Calculated properties

Calculations on CrMoN2 (P3m1) (-2% uniaxial strain along [1-100]) with TPSS yield a volume of 9.1 Å³/atom.

With PET-OMat-S (machine-learned potential), we obtain for Li1 O8 Sb3 (No. 14) (under 3 GPa pressure) a volume of 11.5 Å³/atom. In experiments on Li1 O8 Sb3 (P21/c) at ambient pressure, the volume is 11.20 Å³/atom (diffraction).

With GGA-PBE, we obtain for Cd1 Ni1 Pt2 (No. 12) (+1% biaxial strain parallel to (010)) a volume of 15.5 Å³/atom.

Calculations on GaAl5N5P (P3m1) with DFT-LDA yield a volume of 11.6 Å³/atom.

With SevenNet-l3i5 (machine-learned potential), we obtain for HfZr3O8 (Pm) a volume of 21.6 Å³/atom.

With GGA-PBEsol, we obtain for Hf1 O8 Si3 (No. 5) a volume of 17.7 Å³/atom.

With r²SCAN, we obtain for Hf1 O6 Sn1 Sr2 (No. 225) a volume of 13.7 Å³/atom.

With GGA-PBEsol, we obtain for Pt1 Si2 Zr1 (No. 26) ([010] axis strained uniaxially by -2%) a volume of 16.2 Å³/atom.

Calculations on Pt1 S2 Se2 Zr1 (No. 156) with rev-vdW-DF2 yield a volume of 22.4 Å³/atom.

Calculations on SrPtZn (Ima2) (+0.8% biaxial strain in the (001) plane) with GGA-PBE yield a volume of 22.9 Å³/atom.

With SevenNet-0 (machine-learned potential), we obtain for La1 O6 Pb2 Ta1 (No. 12) a volume of 15.9 Å³/atom.

With PW91, we obtain for Au2 Ba1 O4 (No. 88) a volume of 15.7 Å³/atom. In experiments on it, the volume is 15.14 Å³/atom (diffraction).